Calculated properties

We ran r2SCAN meta-GGA on a (11-2)-oriented HfTeO5 surface (No. 15) and found that its surface energy σ is 0.96 J/m². When Zr2ZnIn3 (I41md) is calculated with r2SCAN meta-GGA, the cell volume per atom is 20.8 Å3/atom. When the barium strontium niobium oxide Ba3SrNb2O9 (No. 176) is calculated with r2SCAN meta-GGA, the G-modulus is 39 GPa and the elastic modulus is 102 GPa. We ran r2SCAN meta-GGA on a (112)-oriented surface of NaAl12 intermetallic (No. 139) and found that its surface energy σ is 0.84 J/m². We ran G0W0 from r²SCAN (with r²SCAN's spin-orbit coupling added) on Sr2Nb2O7 (Cmc21) and found that its calculated G0W0+SOC direct band gap is 4.79 eV and its calculated energy of the minimum direct gap above Eg in G₀W₀ with SO coupling is 0.22 eV. We ran r²SCAN+rVV10, harmonic on the yttrium tantalum carbide YTaC2 (No. 166) and found that its min ω_opt(Γ) (r2SCAN, < 0 if imaginary) is 132 1/cm, its max. phonon frequency at q = 0 (r2SCAN, without NAC) is 691 1/cm, its r2SCAN frequency of the softest cell-doubling mode (imaginary shown as negative) is 54 1/cm, its frequency of the most unstable phonon mode from r2SCAN (negative, or 0 if all modes are stable) is 0 1/cm, its r²SCAN maximum phonon frequency ω_max is 691 1/cm and its average phonon frequency ⟨ω⟩ calculated with r2SCAN is 350 1/cm. When the lanthanum hafnium selenide La2HfSe5 (No. 62) is calculated with r2SCAN meta-GGA, the magnetic moment per atom is 0.00 μB/atom. We ran r2SCAN meta-GGA on a (0001)-oriented surface of titanium niobium aluminum boride Ti2NbAlB8 (No. 191) and found that its WF is 4.78 eV. When a (100)-oriented surface of palladium aluminum silicide Pd5Al2Si (No. 55) is calculated with DFT-LDA, the surface energy σ is 1.60 J/m². We ran a hybrid's calculation of manganese's light (HSE06 ΔSCF on r²SCAN+U's structure, scaled to measurement) on Mg2Ge3O8 (No. 212) and found that its Eem(Mn²⁺) is 2.343 eV. When the copper indium tin selenide CuInSnSe4 (No. 82) is calculated with r²SCANh, the heat of formation is -0.53 eV per atom. We ran r²SCAN+rVV10 on chalcopyrite silver aluminum disulfide (No. 122) and found that its closest approach in energy of the next band to the lowest conduction band in the vicinity of the CBM is 0.55 eV, its electron effective mass in the lightest direction is 0.24 m₀, its electron effective mass in the heaviest direction is 0.25 m₀, its energy of the lowest opposite-spin conduction state above the conduction band minimum is 0.00 eV, its energy of the next band above the CBM at the same k-point, relative to the CBM is 0.61 eV and its minimum energy spacing between the highest and second-highest valence bands near the band edge is 0.24 eV.